trigonal Hf-Co-Al compound HfCo3Al2(0001) surface (P-3m1) by r2SCAN -> surface energy σ 2.60 J/m²
tetragonal hafnium vanadium germanide (HfVGe) (I4/mmm) by r2SCAN -> V/N 16.6 A^3/atom
Heusler Au2ZrIn (Fm-3m) by Meep, on r2SCAN -> extinction ratio of the wire-grid polariser at a wavelength of 365 nm 27.9 dB, optical transmission through the wire-grid polarizer (WGP) at 365 nm 66 %
tetragonal Au4SiO4 (P42/n) by r2SCAN -> V/N 14.8 A^3/atom
full-Heusler GaCrCo2 by r2SCAN -> computed bandgap energy 0.00 eV
orthorhombic scandium iron silicide (Sc3Fe2Si3) (Cmcm) by r2SCAN -> maximum local magnetic moment 1.81 μB, saturation magnetic polarisation J_s 0.00 T, abs((N_↑ − N_↓)/(N_↑ + N_↓)) at E_F 0.00 %, energy gain of the FM state over the most stable alternative spin configuration -85 meV per magnetic atom
CuAu-I-type IrMn by r2SCAN -> V/N 13.6 A^3/atom; vs measured: volume 13.53 Å³/atom (diffraction)
perovskite GaLuO3 (Pnma), temperature: 300 by r2SCAN -> c-axis κ_lat at 300 K from first-principles Boltzmann transport (r²SCAN) 6.23 W/mK